Calculated properties

| formula | space group | case | theory | remark | theoretical VBM–CBM gap [eV] | measured |
|---|---|---|---|---|---|---|
| PbAs2S4 | Pnma | - | HSE06@PBE | - | 1.39 | - |
| K$_{2}$VAsO$_{6}$ | #225 | at 9 GPa | HSE06 | - | 1.81 | - |
| BaTiO$_{3}$ | #194 | - | HSE03 | - | 2.85 | BaTiO3 (tetragonal, P4mm): band gap = 3.3 eV |
| ZrSi$_{4}$Ge$_{5}$ | #119 | - | PBEsol | - | 0.00 | - |
| ReC2 | P63/mmc | on the lattice of ReB2 | LDA | - | 0.00 | - |
| MnCoPt$_{3}$Pd$_{3}$ | #115 | - | revTPSS | - | 0.00 | - |
| YTaAg$_{2}$Cu$_{8}$ | #160 | +2% biaxial strain in the (0001) plane, other dimensions held | PBE | - | 0.00 | - |
| β-Si3N4 | P63/m | +1.2% uniaxial strain along [11-20] | PBEsol | - | 4.23 | unstrained Si3N4 (amorphous): band gap = 5.0 eV (stoichiometric) |
| cubic AlN | #216 | +0.75% biaxial strain in the (111) plane | PBE | - | 3.25 | unstrained AlN (zincblende, F-43m): band gap = 5.34 eV |
| ordered GeS$_{0.25}$Te$_{0.75}$ | #6 | +0.75% biaxial strain in the (001) plane | PBE | doubtful: the k-points may have missed a band edge, or a crossing of bands | 0.40 | - |
| ordered In$_{0.25}$Ga$_{0.75}$Se | #8 | +0.8% biaxial strain in the (100) plane | GLLB-SC | - | 1.19 | - |
| B2 PtAl | Pm-3m | - | optB88-vdW | - | 0.00 | PtAl (cubic chiral B20 (FeSi type), P213): band gap = 0 eV (metallic, no gap) |
| WMoSTe$_{3}$ | #156 | - | B3PW91 | doubtful: the step to a band edge, which was taken from another method's bands, may not hold here | 0.99 | - |
| Pb$_{3}$S$_{2}$Se | #164 | +0.75% uniaxial strain along [11-20] | HSE06@PBE | - | 0.57 | - |
| CsSrF3 | Pm-3m | - | HSE06 | - | 8.46 | - |
| ordered Si$_{0.5}$Ge$_{0.25}$Sn$_{0.25}$ | #115 | +2% biaxial strain in the (001) plane | LDA | - | 0.00 | - |
| Hf$_{2}$SiN$_{4}$ | #160 | - | PBE0@PBE | - | 1.65 | - |
| Sr$_{2}$TiRuO$_{6}$ | #87 | +2.4% biaxial strain in the (001) plane | PBEsol | - | 0.00 | - |
| Pb2HfTiO6 | P4mm | -0.75% biaxial strain in the (100) plane | PBEsol+U | - | 2.37 | - |
| ordered Hg$_{0.375}$Zn$_{0.625}$Se | #6 | -1% biaxial strain in the (001) plane | LDA | - | 0.00 | - |
| wurtzite ZnS | - | - | PBEsol | - | 2.16 | band gap = 3.91 eV (2H, 2 K, gap at Gamma) |
| LiH | Fm-3m | -3% uniaxial strain along [110] | PBE+D3(BJ) | - | 2.67 | - |
| GeSi$_{2}$N$_{4}$ | #160 | - | GFN1-xTB (tight binding) | - | 2.73 | - |
| VCoNiSi3 | R3m | +3.6% uniaxial strain along [0001], other dimensions held | r2SCAN | - | 0.00 | - |
| KNbO3 | Pm-3m | - | GW (G₀W₀@PBE) | - | 2.26 | - |
| K$_{2}$PtF$_{4}$ | #69 | - | LDA | doubtful: it relaxed to a cell whose proportions differ from the given one's by over 8% | 0.00 | - |
| PdNiGeSi | #6 | - | r2SCAN | - | 0.00 | - |
| HfS$_{2}$ | - | two-dimensional structure | HSE06 | - | 1.95 | - |
| C$_{5}$Si$_{7}$ | #156 | - | optB88-vdW | - | 0.00 | - |
| HfSnO$_{4}$ | #166 | - | LDA | - | 2.32 | - |
| Ti$_{3}$Al$_{3}$C$_{5}$ | #194 | on the lattice of Hf3Al3C5 | r2SCAN+SOC | - | 0.00 | - |
| MgLiSn | F-43m | - | PW91 | - | 0.00 | - |